First-principles data

* SiO2 (Ima2, #46), -1% [100] uniaxial strain: DFT (PBEsol) theoretical E_gap 5.69 eV; vs experimental value: unstrained SiO2 (hexagonal, P3121): band gap 8.9 eV (direct)
* BN (F-43m): vdW-DF-cx ΔE (vs. P63/mmc phase) -121.6 meV per atom
* InGa2As3 (I-4m2, #119), biaxially strained by +1.6% in the (001) plane, cell otherwise fixed: CHGNet 0.3.0 (machine-learned potential) (remark: without LO-TO splitting) ω_max(Γ) 169 cm^-1
* Ba2Sr2Mn3O10 (I4/mmm, #139): PBE+U max. atomic spin moment ms 3.380 Bohr magnetons
* PbZrNAs (P3m1, #156): rev-vdW-DF2 formation enthalpy -0.52 eV atom⁻¹
* Bi3SbTe6 (R3m, #160), biaxially strained by -3% in the (0001) plane: GFN1-xTB (tight binding) volume 29.4 A^3/atom
* Hf5WN6 (P4/mmm, #123): rVV10 (remark: doubtful: it includes the strain energy of another functional's geometry) formation enthalpy -1.40 eV atom⁻¹
* Ni6InBi (Pmm2, #25): DFT (PBE) theoretical E_gap 0.00 eV
* Ag5Pb2O6 (P-31m, #162), -3.6% uniaxial deformation along [0001], cell otherwise fixed: vdW-DF-C09 D(E) averaged from about 0.4 eV below to about 0.4 eV above EF 0.117 states/eV per atom, energy relative to the unstrained structure 12.51 meV per atom, uniaxial stress σ (positive in tension) -7.485 GPa
* NaBiHfTiO6 (F-43m, #216): WC theoretical E_gap 1.28 eV
* V2N (P-31m, #162), keeping the Nb2N lattice: DFT (PBE) D(E) averaged from about 0.2 eV below to about 0.2 eV above EF 0.947 states/eV per atom
* Mg2GeO4 (P-3m1), -1.6% uniaxial strain along [11-20]: r2SCAN meta-GGA theoretical Eg^dir 4.236 eV; vs experimental value: Mg2GeO4 (spinel, Fd-3m): optical gap 5.1 eV (film, spectroscopic ellipsometry)
* Sn4C9Si3 (P3m1, #156), P = 2 GPa: rVV10 D(E) averaged from about 0.4 eV below to about 0.4 eV above EF 0.163 states/eV per atom
* CrMoO6 (P4mm, #99): DFT (PBEsol) volume 13.4 A^3/atom
* LaAl2Ge2 (P-3m1, #164): PET-OMAD-S (machine-learned potential) volume 21.9 A^3/atom; vs experimental value: volume 22.43 Å³/atom (diffraction)
* InBP2 (P-4m2, #115): GW (G0W0@PBE) theoretical Eg^dir 1.072 eV